Formula; Symmetry; Case; Method; Result; measured
cubic Fr2NaGaF6; Fm-3m, #225; -; LDA+SOC; "elastic constant C44 27.61 GPa; Poisson's ratio (Hill average) 0.330; longitudinal speed of sound in a polycrystal 3.322 km/s; transverse speed of sound in a polycrystal 1.675 km/s; elastic Debye temperature 222.3 K"; -
trigonal InGa3P3Sb; P3m1, #156; -0.8% biaxial strain in the (11-20) plane; PET-OMat-S (machine-learned potential); "energy relative to the unstrained cell 1.189 meV/atom; mean in-plane stress, positive in tension -0.989 GPa"; -
monoclinic SiO2 (silicon(IV) oxide); P2_1/c, #14; -; DFT-PBEsol; calculated smallest direct gap 5.558 eV; SiO2 (P42/mnm): optical gap 8.75 eV (single crystal, 290 K, optical absorption threshold)
cubic Nb2FeMn; Fm-3m, #225; -; WC; net moment 0.24 μB/atom; -